Calculated properties

compound; space group; case; theory; remark; result; experimental value
orthorhombic Co2Pd; Immm, orthorhombic; +3% biaxial strain parallel to (001); PBEsol; -; "a-axis length 2.667 angstrom; b lattice parameter 3.600 angstrom; cell parameter along the c axis 7.701 angstrom; mass density 10.07 g/cm3; mean distance to the closest neighbouring atom 2.515 angstrom; shortest Pd–neighbor distance in the first coordination shell 2.515 angstrom"; -
monoclinic K2AuF4; C2/m, monoclinic; initial space group C2/m; PBE; -; "a-axis length 12.40 angstrom; b lattice parameter 3.635 angstrom; mass density 4.505 g/cm3; mean distance to the closest neighbouring atom 2.360 angstrom; β (conventional cell) 120.5 °"; -
bcc Mo; -; at 6 GPa; PBEsol; -; "a-axis length 3.109 angstrom; mass density 10.60 g/cm3; mean distance to the closest neighbouring atom 2.693 angstrom; shortest Mo–neighbor distance in the first coordination shell 2.693 angstrom; longest Mo bond length in the first coordination shell 2.693 angstrom; ΔV/V0 -2.030 %"; "Mo (Im-3m) at ambient pressure: a = 3.146 Å (X-ray powder camera); Mo (bcc, Im-3m) at ambient pressure: density 10.2 g/cm³ (298 K)"
hexagonal TaWSe4; P-6m2, hexagonal; +0.5% biaxial strain parallel to (0001); rev-vdW-DF2; -; "a-axis length 3.393 angstrom; cell parameter along the c axis 12.95 angstrom; mass density 8.760 g/cm3; mean distance to the closest neighbouring atom 2.579 angstrom; shortest Ta–neighbor distance in the first coordination shell 2.594 angstrom; longest Ta bond length in the first coordination shell 2.594 angstrom"; unstrained W0.50Ta0.50Se2 (alloy, CdCl2 type, R-3m): density 8.999 g/cm³ (powder, X-ray density)
Sc2In2GaN5; R3m; +0.75% biaxial strain in the (0001) plane; LDA; -; "a-axis length 3.201 angstrom; cell parameter along the c axis 38.00 angstrom; mass density 6.786 g/cm3; mean distance to the closest neighbouring atom 2.220 angstrom; shortest In–neighbor distance in the first coordination shell 2.289 angstrom; longest In bond length in the first coordination shell 2.309 angstrom"; -
MnPS3; -; two-dimensional crystal; PBE; not the ground state; "a-axis length 6.086 angstrom; mean distance to the closest neighbouring atom 2.163 angstrom; thickness t measured between outermost atomic centres 3.243 angstrom"; -
rhombohedral SrMgSe2; R-3m, rhombohedral; -1.5% biaxial strain parallel to (0001); PBEsol; -; "a-axis length 4.063 angstrom; cell parameter along the c axis 20.39 angstrom; mass density 4.611 g/cm3; mean distance to the closest neighbouring atom 2.837 angstrom; shortest Mg–neighbor distance in the first coordination shell 2.771 angstrom; longest Mg bond length in the first coordination shell 2.771 angstrom"; -
orthorhombic In2GaPAs2; Imm2, orthorhombic; -; PBE; -; "a-axis length 4.200 angstrom; b lattice parameter 4.220 angstrom; cell parameter along the c axis 17.96 angstrom; mass density 5.010 g/cm3; mean distance to the closest neighbouring atom 2.553 angstrom; shortest As–neighbor distance in the first coordination shell 2.519 angstrom"; -